{"compound": "tetragonal ordered Sc₀.₅Al₀.₅N", "space_group": "I4₁/amd", "system": "(001) in-plane biaxial strain of +1.5%", "method": "optPBE-vdW", "calculated minimum direct energy gap [eV]": 1.111}
{"compound": "rhombohedral LuAP", "space_group": "R3c", "method": "r²SCAN", "average volume per atom [A^3/atom]": 10.0}
{"compound": "tetragonal Ru₃Pt₂Ni intermetallic", "space_group": "P4/mmm", "system": "(100) in-plane biaxial strain of -0.75%", "method": "r²SCAN", "cell parameter along the c axis [Å]": 11.21, "density [g cm⁻³]": 15.45, "mean NN distance [Å]": 2.595, "minimum first-shell coordination distance d_min of Pt [Å]": 2.666, "longest Pt–neighbour distance in the first coordination sphere [Å]": 2.746, "strain along the (100) plane normal [%]": 0.648}
{"compound": "cubic TiCu₂Al intermetallic", "space_group": "F4̄3m", "method": "LAK", "average volume per atom [A^3/atom]": 14.0, "expt.": "TiCu2Al (Fm-3m): volume = 13.66 Å³/atom (diffraction)"}
{"compound": "tetragonal SrNbIr₂Al intermetallic", "space_group": "I4̄m2", "method": "GGA-PBEsol", "formation energy per atom [eV per atom]": -0.51}
{"compound": "monoclinic ordered CuInS₁.₅Te₀.₅", "space_group": "C2", "method": "mTASK", "calculated bandgap energy [eV]": 0.88}
{"compound": "MgZnSe2", "space_group": "P-4m2", "system": "at 1 GPa", "method": "r²SCAN", "(V − V_0)/V_0 [%]": -1.641}
{"compound": "Zn4SSeTe2", "space_group": "R3m", "method": "r²SCAN", "m_h* (harmonic average over directions) [mₑ]": 0.280}
{"compound": "rhombohedral ordered In₀.₇₅Al₀.₂₅P₀.₇₅As₀.₂₅", "space_group": "R3m", "method": "PET-OMAD-S (machine-learned potential)", "formation energy per atom [eV per atom]": -0.27}
{"compound": "tetragonal ordered AlSb₀.₅As₀.₅", "space_group": "P4̄m2", "system": "1:1 superlattice", "method": "r²SCAN", "formation energy per atom [eV per atom]": -0.41}
{"compound": "Cu3Au-type Ir₃V", "system": "uniaxial strain ∥ [001]: +3%", "method": "HSE06", "lowest optical phonon frequency at Γ (imaginary shown as negative) [cm-1]": 75.42}
{"compound": "tetragonal calcium iridium nickel phosphide CaIrNiP₂", "space_group": "I4̄m2", "method": "HSE06", "remark": "without LO-TO splitting", "highest optical phonon frequency at Γ [cm-1]": 345}
{"compound": "dhcp Pd", "space_group": "P63/mmc", "system": "+1.6% uniaxial strain along [11-20]", "method": "vdW-DF-cx", "density of states N(E) averaged over approximately E_F ± 0.2 eV [states/eV per atom]": 2.159, "Fermi velocity averaged over the Fermi surface [10⁵ m/s]": 2.366, "total energy per atom referenced to zero strain [meV/atom]": 1.298, "tension-positive uniaxial stress [GPa]": 1.630}
{"compound": "tetragonal TaRhNi₂ intermetallic", "space_group": "I4̄m2", "method": "GGA-PBEsol", "average volume per atom [A^3/atom]": 12.8}
{"compound": "CsKRb2Mg4P4", "space_group": "I4mm", "system": "+2% biaxial strain in the (100) plane", "method": "r2SCAN+D3(BJ)-ATM", "total energy per atom referenced to zero strain [meV/atom]": 4.357, "average in-plane stress (tensile positive) [GPa]": 1.249}
{"compound": "cubic TiRuCoGa intermetallic", "space_group": "F4̄3m", "system": "under 2 GPa pressure", "method": "HISS", "remark": "doubtful", "calculated minimum direct energy gap [eV]": 0.763}